## moganite (SiO2) (space group C2/c), (001) surface, 3.4 Å film
HSE06@PBE results
theoretical smallest direct gap: 6.876 eV
expt.: bulk SiO2 (P42/mnm): optical gap 8.75 eV (single crystal, 290 K, optical absorption threshold)